Simulation summary

* Pb2AsTaO6 in Amm2: GGA-PBEsol average volume per atom 14.6 Å³ per atom
* SrPb3 in Pm-3m, under biaxial strain of -3% in the (001) plane: SevenNet-0 (machine-learned potential) average volume per atom 31.4 Å³ per atom; vs experiment: unstrained SrPb3 (P4/mmm): volume 30.84 Å³/atom (diffraction)
* HfTi2TaSi4 in Pmmm, at 8 gigapascals: r²SCAN d_max from Si to its first coordination shell 2.937 Å, volume change -5.255 %
* CuAu-ordered AlGaN2 in P-4m2, under biaxial strain of +1% in the (001) plane: r2SCAN+D3(BJ) (remark: without LO-TO splitting) highest Γ-point phonon frequency 703 cm^-1